DFT results

HSE gives hexagonal In3Rh2La3 in P-62m, #189 (remark: doubtful: it includes the strain energy of another functional's geometry) an energy of formation of -0.8 eV/atom. r2SCAN+SOC gives tetragonal InAu3Sb2 in I4/mmm, #139 (remark: doubtful: it includes the strain energy of another functional's geometry) an energy of formation of -0.1 eV/atom. PET-OMat-S (machine-learned potential) predicts that monoclinic Cu2MgSiSe3Te in Cm, #8 has an energy of formation of -0.5 eV/atom. HSE gives trigonal Pt2Ir in P-3m1, #164 (remark: doubtful: it includes the strain energy of another functional's geometry) an energy of formation of 0.1 eV/atom. r²SCAN predicts that Zr4Co3NiGe4 in I-42m (remark: doubtful: it includes the strain energy of another functional's geometry) has an energy of formation of -0.7 eV/atom. GGA-PBEsol predicts that cubic Au3W in Fm-3m, #225 has an energy of formation of 0.5 eV/atom. LDA predicts that monoclinic Lu2SiGeO7 in Cm, #8 (remark: doubtful: it includes the strain energy of another functional's geometry) has an energy of formation of -3.2 eV/atom. LDA gives Ti8Al2C3N3 in P-3m1 (remark: doubtful: it includes the strain energy of another functional's geometry) an energy of formation of -1.3 eV/atom. N12 gives AuAlTe2 in I-42d an energy of formation of -0.2 eV/atom. LDA predicts that monoclinic thallous carbonate in C2/m, #12 (remark: doubtful: it includes the strain energy of another functional's geometry) has an energy of formation of -1.3 eV/atom. Experiment gives it a formation enthalpy of -700 kJ/mol (298 K). PET-OMat-S (machine-learned potential) gives tetragonal V2ZrB2 in I4/mmm, #139 an energy of formation of -0.6 eV/atom. HSE gives trigonal AlGa2Pd2 in P-3m1, #164 (remark: doubtful: it includes the strain energy of another functional's geometry) an energy of formation of -0.8 eV/atom. r2SCAN+D3(BJ) predicts that ZrSeHI in R3m has an energy of formation of -1.2 eV/atom. GGA-PBEsol gives H3GaNF3 in Aem2 an energy of formation of -1.6 eV/atom. LDA predicts that rhombohedral Sr4Te3 in R-3m, #166 (remark: doubtful: it includes the strain energy of another functional's geometry) has an energy of formation of -1.4 eV/atom. LDA gives monoclinic CrTa2S5Se in Cm, #8 (remark: doubtful: it includes the strain energy of another functional's geometry) an energy of formation of -1.0 eV/atom. r²SCAN predicts that hexagonal ZnAuHf4C2 in P-6m2, #187 has an energy of formation of -0.7 eV/atom. GGA-PBEsol gives YAu2 in I4/mmm an energy of formation of -0.9 eV/atom. Experiment gives YAu2 (I4/mmm) a formation enthalpy of -253.8 kJ/mol (high-temperature direct synthesis calorimetry). GGA-PBEsol gives BaH2O7Br2 in C2/c an energy of formation of -0.9 eV/atom. Experimentally, it has a formation enthalpy of -243.84 kcal/mol (298 K). HSE predicts that tetragonal NiPdHf in I4mm, #107 (remark: doubtful: it includes the strain energy of another functional's geometry) has an energy of formation of -0.7 eV/atom. BEEF-vdW gives Sc3RhNi2Sn3 in P-62m (remark: doubtful: it includes the strain energy of another functional's geometry) an energy of formation of -0.7 eV/atom. SevenNet-0 (machine-learned potential) predicts that hexagonal Ta5CN4 in P-6m2, #187 has an energy of formation of -0.9 eV/atom. GGA-PBEsol predicts that orthorhombic InAgSbS4 in Imma, #74 has an energy of formation of -0.3 eV/atom. SCAN+rVV10 gives tetragonal HgPtCs2Br6 in I4/mmm, #139 (remark: doubtful: it includes the strain energy of another functional's geometry) an energy of formation of -1.3 eV/atom. OFR2 predicts that tetragonal GaRuZrSc in P4mm, #99 (remark: doubtful: it includes the strain energy of another functional's geometry) has an energy of formation of -0.6 eV/atom. SevenNet-0 (machine-learned potential) predicts that Ag2Cu7 in I4/mmm has an energy of formation of 0.1 eV/atom. PET-OMat-S (machine-learned potential) gives orthorhombic Ga3AlPd10Mg2 in Amm2, #38 an energy of formation of -0.7 eV/atom. r²SCAN predicts that orthorhombic Al2CoPt5Pd in Fmm2, #42 has an energy of formation of -0.6 eV/atom. HSE gives tetragonal InCu2BaSe4 in I-42m, #121 (remark: doubtful: it includes the strain energy of another functional's geometry) an energy of formation of -0.9 eV/atom. mBEEF predicts that 6R-CaSi2 in R-3m (remark: doubtful: it includes the strain energy of another functional's geometry) has an energy of formation of -0.4 eV/atom. In the lab, it shows a formation enthalpy of -151 kJ/mol (C12, 298 K). r²SCAN predicts that orthorhombic Sn2Al2Au4SrBa in Imma, #74 has an energy of formation of -0.7 eV/atom. r²SCAN gives rhombohedral Nb2Zr2Hf3N7 in R3m, #160 an energy of formation of -1.7 eV/atom.